Ca2TiGeO6 (I4/m) | hybrid DFT (HSE06) | mean atomic volume 10.7 Å³/atom
MnTlF4 (C2/c) | hybrid DFT (HSE06) | decrease in HSE06 Eg on switching to the FM configuration 0.17 eV | HSE06 band gap Eg for ferromagnetic ordering 3.57 eV
NaBC5 (Pm) | DFT (r2SCAN) | theoretical energy gap 0.32 eV
La3MnPO3Te (P4/nmm) | hybrid DFT (HSE06) | crystal density 6.06 g/cm3
TiTc2O6 (P-31m) | r2SCAN+U | mean atomic volume 10.5 Å³/atom
UAuCsTe3 (Cmcm) | r2SCAN+rVV10 (remark: the magnetic order is undecided) | magnetization M 0.00 μB per atom
A15 trichromium silicide | DFT (r2SCAN) | modulus of rigidity (G) 160 GPa | modulus of elasticity in tension 352 GPa; vs observed: shear modulus 137 GPa, Young's modulus 351 GPa
VTaCa2O6 (P2_1/m) | r2SCAN+U | heat of formation -3.23 eV per atom
CrCoAg2O4 (P-3m1) | DFT (r2SCAN) | heat of formation -1.32 eV per atom
CeVO4 (I41/amd) | r2SCAN+U (remark: the magnetic order is undecided) | magnetization M 0.00 μB per atom
Cd13Sb10 (P1) | hybrid DFT (HSE06) | theoretical energy gap 0.72 eV
TaKS3 (Cmc2_1) | r2SCAN+rVV10 | mean atomic volume 26.7 Å³/atom
LiBaVS4 (Ama2) | DFT-PBE | mean atomic volume 26.1 Å³/atom
InSb (indium antimonide) (Pa-3) | r2SCAN+rVV10 | magnetization M 0.00 μB per atom
CdGa2S4 (P-42m) | HSEsol | mean atomic volume 22.1 Å³/atom; vs observed: CdGa2S4 (I-4): volume 22.37 Å³/atom (diffraction)
CONBr (Cmc2_1) | HSE06+D3 | theoretical energy gap 4.21 eV
SrGa2Bi2 (P63/mmc) | DFT (r2SCAN) | crystal density 6.75 g/cm3 | E_compound − E_competing phases 30 meV atom⁻¹ | E_coh 2.83 eV per atom | total DOS at the Fermi energy 0.03 per eV per atom
PdFeKF6 (Pmna) | r2SCANh | mean atomic volume 14.9 Å³/atom
ordered K0.5Na0.5Si (C2/c) | DFT (r2SCAN) | theoretical energy gap 1.44 eV
Be4OF6 (P63mc) | r2SCAN+rVV10 | crystal density 2.51 g/cm3 | E_compound − E_competing phases 61 meV atom⁻¹ | E_coh 5.53 eV per atom
PtCo2Ti2 (Cmcm) | DFT (r2SCAN) | heat of formation -0.51 eV per atom
CoAcO3 (Pm-3m) | DFT (r2SCAN) | heat of formation -2.54 eV per atom
PuMgBa2O6 (Fm-3m) | DFT (r2SCAN) (remark: the magnetic order is undecided) | largest site-resolved magnetic moment 2.03 μB | magnetic polarization J 0.00 T
Eu(NH2)2 (I41/amd) | DFT (r2SCAN) | largest site-resolved magnetic moment 6.72 μB | magnetic polarization J 1.02 T | absolute value of the spin polarization at EF 91 % | ferromagnetic stabilization energy relative to the lowest competing magnetic order 6 meV per magnetic atom